According to DFT (r2SCAN), NaBaAgSnTe$_{4}$ (space group #82) has a crystal density of 5.198 g cm⁻³, a ⟨d$_{NN}$⟩ of 2.932 Å, an a-axis length of 8.022 Å, a unit-cell edge length c of 8.910 Å and a mean nearest-neighbour (NN) distance of tellurium for a coordination number of 3 of 2.900 Å.

At the DFT (r2SCAN) level, M-YTaO4 (space group C2/c) shows a V/N of 12.3 A^3/atom. Experiment gives YTaO4 (P2/c) a volume of 12.25 Å³/atom (diffraction).

According to r2SCAN+D3(BJ), ordered Cs$_{0.5}$Rb$_{1.5}$Se (space group #115) (remark: doubtful: it includes the strain energy of another functional's geometry) has an E$_{form}$ of -1.28 eV/atom.

At the PET-OMAD-S (machine-learned potential) level, B$_{3}$GaAlSb$_{5}$ (space group #160) shows a V/N of 21.8 A^3/atom.

At the hybrid DFT (HSE06) level, CaRu2GeAs (space group I4mm) shows a computed VBM–CBM gap of 0.00 eV.

At the AM05 level, MgZnGe (space group #216) shows a V/N of 18.6 A^3/atom.

At the hybrid DFT (HSE06) level, Ruddlesden-Popper Ba2ZrO4 (space group I4/mmm) (at 3 GPa) shows a computed minimum direct energy gap of 4.808 eV.

According to DFT (r2SCAN), TaMoAu$_{2}$ (space group #65) (in the unit cell of TaMoIr$_{2}$) has a ⟨d$_{NN}$⟩ of 2.776 Å and an average of the 12 shortest interatomic distances from the Au site of 2.785 Å.

At the r2SCAN+rVV10 level, TiNb$_{5}$Al$_{2}$C$_{4}$ (space group #156) shows an E$_{form}$ of -0.73 eV/atom.

At the DFT (LDA) level, Hf$_{2}$N$_{2}$S (space group #71) (uniaxial strain ε = -1.2% along [010]) shows a V/N of 15.8 A^3/atom.

According to DFT (r2SCAN), LiTiRhPb (space group #216) (at 10 GPa) has a static relative permittivity of 30.7.

At the hybrid DFT (HSE06) level, Cu$_{2}$ZnSnSe$_{3}$S (space group #8) shows a computed VBM–CBM gap of 0.80 eV. In experiments on Cu2ZnSn(S0.25Se0.75)4 (alloy, kesterite, I-4), the optical gap is 1.1 eV (film, solar cell absorber, S/(S+Se) ratio by EDS, external quantum efficiency).

At the CAM-B3LYP level, InGa$_{3}$AlAs$_{2}$Sb$_{3}$ (space group #8) (at 4.5 GPa) shows a computed minimum direct energy gap of 3.941 eV.

At the vdW-DF2 level, SrHfCoAs$_{2}$ (space group #119) shows a V/N of 23.4 A^3/atom.

According to PET-OMat-S (machine-learned potential), InCu (space group #194) has a V/N of 19.4 A^3/atom.

According to hybrid DFT (HSE06), Cu$_{2}$GaAlSeS$_{3}$ (space group #1) has a crystal density of 4.231 g cm⁻³, a ⟨d$_{NN}$⟩ of 2.301 Å, an a-axis length of 5.415 Å, a unit-cell parameter b of 5.435 Å, a unit-cell edge length c of 6.543 Å and a mean nearest-neighbour (NN) distance of selenium for a coordination number of 4 of 2.421 Å.